DFT results

We ran r²SCAN on Ba2As2O7 (C2/m) and found that its lattice constant a is 7.734 Å, its lattice constant b is 10.39 Å, its lattice constant c is 5.118 Å, its density is 4.394 g/cm³, its mean distance to the nearest neighbour is 1.864 Å and its β of the conventional cell is 99.46 °.

When Ca3Co2O6 (R-3c) is calculated with PBE+U, the lattice constant a is 9.116 Å and the lattice constant c is 10.46 Å. In the lab, it shows a = 9.079, c = 10.381 Å.

We ran r²SCAN on RuAl2 (I4/mmm) (-1% uniaxial strain along [110]) and found that its lattice constant a is 3.107 Å, its lattice constant c is 8.471 Å, its density is 6.296 g/cm³, its mean distance to the nearest neighbour is 2.566 Å, its shortest distance from Ru to its first shell of neighbours is 2.566 Å and its longest distance from Ru to its first shell of neighbours is 3.107 Å. In experiments on unstrained RuAl2 (Fddd), the density is 6.206 g/cm³ (X-ray).

We ran HSE on monoclinic ordered Cd0.5Zn0.5Se0.75Te0.25 (No. 5) ((001) plane strained biaxially by -0.5%) and found that its lattice constant a is 13.28 Å, its lattice constant b is 6.014 Å, its lattice constant c is 6.079 Å, its density is 5.500 g/cm³, its mean distance to the nearest neighbour is 2.540 Å and its shortest distance from Zn to its first shell of neighbours is 2.472 Å.

When tetragonal gadolinium oxychloride (GdOCl) (No. 129) (uniaxial strain ε = -1.5% along [001]) is calculated with GGA-PBEsol, the lattice constant a is 3.921 Å, the lattice constant c is 6.542 Å, the density is 6.892 g/cm³, the mean distance to the nearest neighbour is 2.499 Å, the shortest distance from Cl to its first shell of neighbours is 2.964 Å and the longest distance from Cl to its first shell of neighbours is 3.921 Å. In experiments on unstrained GdOCl (PbFCl type, P4/nmm), a = 3.95, c = 6.672 Å.

When γ-In4Cu9 (pressure: 10 GPa) is calculated with GGA-PBEsol, the lattice constant a is 8.846 Å, the density is 9.895 g/cm³, the mean distance to the nearest neighbour is 2.494 Å, the shortest distance from Cu to its first shell of neighbours is 2.428 Å, the longest distance from Cu to its first shell of neighbours is 3.146 Å and the change in volume is -6.512 %. Experiment gives In4Cu9 (cubic, P-43m) at ambient pressure a = 9.097 Å.

When NiAs-type barium oxide is calculated with HSE, the lattice constant a is 3.781 Å, the lattice constant c is 6.593 Å, the density is 6.239 g/cm³, the mean distance to the nearest neighbour is 2.735 Å, the shortest distance from Ba to its first shell of neighbours is 2.735 Å and the longest distance from Ba to its first shell of neighbours is 2.735 Å. When BaO (cubic, Fm-3m) is measured, the density is 5.992 g/cm³ (single crystal, 298 K).

When monoclinic C2H8FN4O4P (No. 9) (pressure: 1.5 GPa) is calculated with r2SCAN+D3(BJ), the lattice constant a is 6.585 Å, the lattice constant b is 6.697 Å, the lattice constant c is 15.59 Å, the density is 1.984 g/cm³, the mean distance to the nearest neighbour is 1.150 Å and the shortest distance from H to its first shell of neighbours is 1.008 Å. When C2H8FN4O4P (Cc) is measured, a = 6.657, b = 6.995, c = 16.288 Å (single crystal, 119.8 K, single-crystal X-ray diffraction, on the paper's own axes).

We ran GGA-PBEsol on rhombohedral Al4AuGdGe2 (No. 166) and found that its lattice constant a is 4.204 Å, its lattice constant c is 30.79 Å, its density is 6.421 g/cm³ and its mean distance to the nearest neighbour is 2.615 Å. In experiments on Al4AuGdGe2 (R-3m), a = 4.212, c = 30.994 Å.

We ran GGA-PBEsol on Rb2LiNiF6 (Fm-3m) (no spin) and found that its lattice constant a is 8.080 Å, its density is 4.414 g/cm³ and its mean distance to the nearest neighbour is 2.112 Å.

We ran r²SCAN on trigonal W4HfSi3C8 (No. 156) and found that its lattice constant a is 3.165 Å, its lattice constant c is 22.62 Å, its density is 9.260 g/cm³, its mean distance to the nearest neighbour is 1.960 Å, its shortest distance from C to its first shell of neighbours is 1.904 Å and its longest distance from C to its first shell of neighbours is 2.211 Å.

We ran r2SCAN+rVV10 on SnMoSe4 (Cm) (at 8 GPa) and found that its lattice constant a is 11.52 Å, its lattice constant b is 3.410 Å, its lattice constant c is 6.403 Å, its density is 7.167 g/cm³, its mean distance to the nearest neighbour is 2.545 Å and its shortest distance from Sn to its first shell of neighbours is 2.703 Å.

When tetragonal V2ZrN (No. 129) is calculated with r²SCAN, the lattice constant a is 3.205 Å, the lattice constant c is 10.14 Å, the density is 6.603 g/cm³ and the mean distance to the nearest neighbour is 2.210 Å.

We ran r²SCAN on hexagonal Cu6TaTi2 (No. 191) and found that its lattice constant a is 7.323 Å, its lattice constant c is 2.561 Å, its density is 9.186 g/cm³ and its mean distance to the nearest neighbour is 2.467 Å.

We ran r2SCAN+D3(BJ) on trigonal ordered PtS0.2Se1.6Te0.2 (No. 156) ((0001) plane strained biaxially by +2.25%) and found that its lattice constant a is 3.829 Å, its lattice constant c is 24.64 Å, its density is 9.379 g/cm³, its mean distance to the nearest neighbour is 2.537 Å, its shortest distance from Pt to its first shell of neighbours is 2.474 Å and its longest distance from Pt to its first shell of neighbours is 2.625 Å.

When SrY2S3 (P-3m1) (P-3m1 order with 33% unlike pairs) is calculated with r²SCAN, the lattice constant a is 4.007 Å, the lattice constant c is 9.890 Å, the density is 4.368 g/cm³ and the mean distance to the nearest neighbour is 2.809 Å.